Simulation summary

compound  symmetry  case  functional  remark  result  experiment
CsSb(PO₄)₂  P3̄  Ge-for-Sb substitution, in the growth limit that most favours this defect  r2SCAN with HSE06 band edges  further charges may be stable  formation energy with the Fermi level at midgap 0.40 eV  -
Rb₃NaCd₂F₉ (rubidium sodium cadmium fluoride)  P3̄m1  -  r2SCAN  -  Curie temperature (Tc) 89 K; spin wave stiffness D 470 meV Å²; magnetic exchange stiffness (A_ex) 0.75 pJ/m  -
CrTiO₃ (chromium titanium oxide)  P1  -  r2SCAN+U  -  u_rms(Cr) along a at 298 K 0.055 Å; root-mean-square displacement of chromium atoms along b at 298 K 0.054 Å; rms vibrational amplitude of chromium in the c direction at 298 K 0.056 Å; u_rms(Ti) along a at 298 K 0.060 Å; root-mean-square displacement of titanium atoms along b at 298 K 0.059 Å; rms vibrational amplitude of titanium in the c direction at 298 K 0.060 Å  -
FeIrAl2  P4/mmm  -  r2SCAN + SOC  -  magnetocrystalline anisotropy energy per unit volume 1.17 MJ/m³; MAE 0.38 meV per magnetic atom  -
CuHg₂BS₄  I4̄  vacant B site  HSE06  further charges may be stable  trap level E_t − E_v (3+/+) 0.07 eV; trap depth E_c − E_t (3+/+) 1.19 eV; trap level E_t − E_v (+/-) 0.54 eV; trap depth E_c − E_t (+/-) 0.72 eV; trap level E_t − E_v (-/3-) 0.89 eV; trap depth E_c − E_t (-/3-) 0.36 eV  -
SrB₁₂H₁₂  P31c  T = 600 K  r2SCAN  -  lattice thermal conductivity κ_L in the a direction 0.85 W/m-K; lattice contribution to the b-axis thermal conductivity 0.85 W/m-K; lattice thermal conductivity along the c axis 1.0 W/m-K  -
BaIrSi (barium iridium silicide)  Cmce  -  r2SCAN  -  Ir-site V_zz 29.5 ×10²¹ V/m²; asymmetry parameter of the electric field gradient at Ir 0.71  -
intermetallic Sr₈RhCu₂  C2/m  -  r2SCAN+rVV10  -  Rh-site V_zz -1.60 ×10²¹ V/m²; asymmetry parameter of the electric field gradient at Rh 0.72; Cu-site V_zz 2.55 ×10²¹ V/m²; asymmetry parameter of the electric field gradient at Cu 0.87; Cu NQCC (absolute value) 13.6 MHz; highest-frequency Cu NQR line 7.59 MHz  -
intermetallic Co₂VGa  P4/mmm  -  r2SCAN + SOC  -  orbital moment per Co atom (M ∥ a) 0.029 μ_B  -
Zr2AuN  Cmcm  197Au Mössbauer spectrum  r2SCAN  -  Au quadrupole splitting 2.82 mm/s; Au-site V_zz 26.5 ×10²¹ V/m²; asymmetry parameter of the electric field gradient at Au 0.03  -
CeHBrCl  P63mc  -  r2SCAN+rVV10  -  per-atom electron population of the occupied Ce(5d) states 1.7; per-atom electron population of the occupied Ce(4f) states 1.2; DOS-weighted average of E − E_VBM over occupied Ce 4f states -0.35 eV; per-atom electron population of the occupied H(1s) states 1.1; DOS-weighted average of E − E_VBM over occupied H 1s states -3.39 eV; per-atom electron population of the occupied Br(4p) states 5.3  -
InGa₃N₄ (indium gallium nitride)  Cm  O-for-N substitution, Wyckoff 2a, (x, y, z) = (0.43, 0, 0.74), μ_i fixed by the compound's decomposition products  r2SCAN with HSE06 band edges  further charges may be stable  formation energy with the Fermi level at midgap -0.29 eV  -
Mn₂FeO₄ (manganese iron oxide)  C2/c  -  r2SCAN+U  -  net spin moment 0.6 μB per atom  Mn2FeO4 (spinel): saturation moment per atom = 0.221 μB
tetragonal Ga₂AsP(001) [zincblende (100)] on cubic AlP(100), fit 2  -  -  r2SCAN+rVV10  -  interface separation work (W_sep) 3.00 J m-2  -
Sc2CoRh  P4/mmm  -  r2SCAN + SOC  -  magnetocrystalline anisotropy energy per unit volume -0.0070 MJ/m³; MAE -0.0028 meV per magnetic atom  -
intermetallic PdAu₄Zn₃  I4/mmm  Au-197 Moessbauer spectrometry  r2SCAN  -  Au quadrupole splitting -0.87 mm/s; Au-site V_zz -8.15 ×10²¹ V/m²; asymmetry parameter of the electric field gradient at Au 0.17  -
Ca5Te4Se  Immm  -  HSE06 + SOC  -  intrinsic σ/τ along the a axis at 900 K 2.2e-05 ×10¹⁸ per Ω m s; intrinsic σ/τ along b at 900 K 2e-05 ×10¹⁸ per Ω m s; undoped conductivity σ along lattice vector c divided by scattering time τ at 900 K 1.6e-05 ×10¹⁸ per Ω m s  -
LuOs₂Si₂ (lutetium osmium silicide)  I4/mmm  -  r2SCAN  -  Os NQCC (absolute value) 374 MHz; highest-frequency Os NQR line 187 MHz  -
Pb₄HgF₁₀ (lead mercury fluoride)  R3̄m  -  r2SCAN  -  Hg-site V_zz -9.35 ×10²¹ V/m²; asymmetry parameter of the electric field gradient at Hg 0.00; Hg NQCC (absolute value) 87.5 MHz; highest-frequency Hg NQR line 43.8 MHz  -
Na2BeSiO4  P21/c  Si on Be's site, in the growth that favours it most  r2SCAN with HSE06 band edges  further charges may be stable  formation energy with the Fermi level at midgap 0.60 eV  -
Mg₄CdTe₅ (magnesium cadmium telluride)  P3m1  conduction electrons  r2SCAN + SOC  -  peak τ-scaled power factor σS²/τ at 300 K 1.5 ×10¹⁰ W/(m K² s); peak τ-scaled power factor σS²/τ at 600 K 3.7 ×10¹⁰ W/(m K² s)  -
intermetallic Ni₉CuSn₂  P4/mmm  -  r2SCAN + SOC  -  m_orb(Sn) for M ∥ c 0.002 μ_B; orbital moment per Sn atom (M ∥ a) 0.001 μ_B  -
double perovskite LiNd₂IrO₆  -  -  r2SCAN  -  one-dimensional r.m.s. amplitude of vibration of lithium atoms at 0 K 0.088 Å; one-dimensional r.m.s. amplitude of vibration of neodymium atoms at 0 K 0.033 Å; one-dimensional r.m.s. amplitude of vibration of iridium atoms at 0 K 0.026 Å; one-dimensional r.m.s. amplitude of vibration of oxygen atoms at 0 K 0.056 Å  -
BaCuSF  P4/nmm  geometry optimized with r2SCAN  G₀W₀@PBE  -  calculated band gap 3.0 eV  band gap = 3.2 eV (optical measurement)
cubic SrTiO₃  -  H interstitial  DD-RSH-CAM  The perfect crystal gains by a distortion that a defect or a carrier set off in another calculation, so it is probably unstable at 0 K, and these numbers are for the undistorted form  trap depth E_c − E_t (+/0) 0.26 eV  -
HgZn(SeCN)₄  I4̄  -  r2SCAN  -  one-dimensional r.m.s. amplitude of vibration of mercury atoms at 0 K 0.047 Å; one-dimensional r.m.s. amplitude of vibration of zinc atoms at 0 K 0.054 Å; one-dimensional r.m.s. amplitude of vibration of carbon atoms at 0 K 0.073 Å; one-dimensional r.m.s. amplitude of vibration of nitrogen atoms at 0 K 0.084 Å; one-dimensional r.m.s. amplitude of vibration of selenium atoms at 0 K 0.057 Å  -
a-Te₀.₅₉Sb₀.₂₂Se₀.₁₉  -  -  r2SCAN  -  static dielectric constant ε_0 34.102  -
(O₂)FeF₆  P1̄  -  r2SCAN+rVV10  -  ΔH_f -1.4 eV/atom  -
intermetallic Sr₂Al  C2/m  -  r2SCAN  -  first-neighbor distance r(Al–Al) 2.73 Å; Sr–Al nearest-neighbor distance 3.38 Å  -
a-O-Zn-Sn (20 at.% Zn and 20 at.% Sn, balance O)  -  Co interstitial, avg. over sites  HSE06  this method failed its lab check; a learned potential made the glass; only 2 of 6 sites gave a value  trap level E_t − E_v (2+/0) 3.21 eV; trap depth E_c − E_t (2+/0) -0.62 eV  -
wurtzstannite Cu₂HgGeS₄  -  -  r2SCAN  -  Hg-site V_zz 5.30 ×10²¹ V/m²; asymmetry parameter of the electric field gradient at Hg 0.64  -
Ge4SeS3  P-1  holes  r2SCAN + SOC  The undoped crystal's own electrons and holes change the coefficient by 10 μV/K or more up to 10¹⁸ per cm³ at 900 K, and the second set's often at heavier doping and lower temperature too. Those values hang on the gap, and on giving electrons and holes the same relaxation time. r2SCAN usually makes a gap too narrow. HSE06 gives these bands a gap of 1.60 eV  peak τ-scaled power factor σS²/τ at 900 K 52 ×10¹⁰ W/(m K² s)  -